Calculated properties

When a neutral Ta-on-Ir antisite (next to 10 Ir and 2 Ta) in TaIr7 (Fm-3m) (32-atom cell) is calculated with r²SCAN, the density of states within about 0.4 eV of the Fermi level is 0.709 states/eV per atom.

We ran SevenNet-l3i5 (machine-learned potential) on PdTe (R3m) and found that its volume is 23.3 Å³/atom. As measured, PdTe (P63/mmc) has a volume of 21.17 Å³/atom (diffraction).

We ran r²SCAN on a neutral B interstitial in Sc2Rh6B (Fm-3m) (36-atom cell) and found that its density of states within about 0.4 eV of the Fermi level is 0.645 states/eV per atom.

We ran r2SCAN+rVV10 on strontium replacing rubidium (SrRb) in cubic PdRb₂H₆ (Fm3̄m, No. 225) (1 out of 8) (remark: doubtful) and found that its net spin moment of the cell is 0.111 μB and its largest spin moment on one atom is 0.006 μB.

When a neutral Co-on-Y antisite in Y2RuCoSi2 (P-4m2) (24-atom cell) is calculated with HSEsol, the density of states within about 0.4 eV of the Fermi level is 0.400 states/eV per atom, the spin polarisation near the Fermi level is -12.27 %, the net spin moment of the cell is 2.212 μB and the largest spin moment on one atom is 2.081 μB.

When monoclinic BiBa₂SbO₆ is calculated with MACE-MPA-0 (machine-learned potential), the energy of mixing from BaBiO3 and BaSbO3 in the C2/m structure is -122.4 meV/atom.

When neutral antisite nickel on the zinc sublattice (NiZn) (next to 4 Fe and 8 Zn) in tetragonal Zn₂NiFe (P4mm, No. 99) (vs. pure elements, 32 atoms/cell) is calculated with GGA-PBEsol, the formation energy is -0.29 eV.

When a neutral interstitial hydrogen atom (Hᵢ) in orthorhombic AlPtRuMo₅ (Pmm2, No. 25) (supercell size: 32 atoms) is calculated with r²SCAN, the density of states within about 0.4 eV of the Fermi level is 0.574 states/eV per atom.

We ran r2SCAN+rVV10 on antimony replacing tin (SbSn) (site 1 of 3) in trigonal PtSn₃S₄Se₄ (P3m1, No. 156) (1 out of 9) and found that its substitution energy is 0.93 eV.

We ran r²SCAN on a rhombohedral BiCuS₂(112̄0) slab (R3̄m, No. 166) (thickness t = 8.3 Å) and found that its ionization energy is 5.14 eV.

We ran AM05 on a hexagonal GaCuMn(112̄0) slab (P6̄m2, No. 187) (thickness t = 10.2 Å) and found that its net magnetic moment is 1.05 μB/atom.

We ran PET-OMat-S (machine-learned potential) on arsenic replacing aluminum (AsAl) in cubic AlPd (P2₁3, No. 198) (1 out of 16) and found that its substitution energy is 1.42 eV.